CuCl (F-43m): calculated and measured properties

Band gap
- experiment: 3.43 eV (zincblende, 4.2 K, direct)
- experiment: 3.35 eV
- experiment: 3.4 eV (zincblende)
- calculated, B3LYP: 2.57 eV

Volume
- experiment: 19.90 Å³/atom (diffraction)
- calculated, B3LYP: 21.32 Å³/atom

Formation energy
- experiment: -134.7 kJ/mol, or -0.698 eV/atom (formation enthalpy, zincblende, 298 K)
- calculated, B3LYP: -0.712 eV/atom

Density
- experiment: 4.14 g/cm³ (nantokite, measured specific gravity)
- experiment: 4.15 g/cm³
- experiment: 4.138 g/cm³ (nantokite, calculated from X-ray cell)
- calculated, B3LYP: 3.86 g/cm³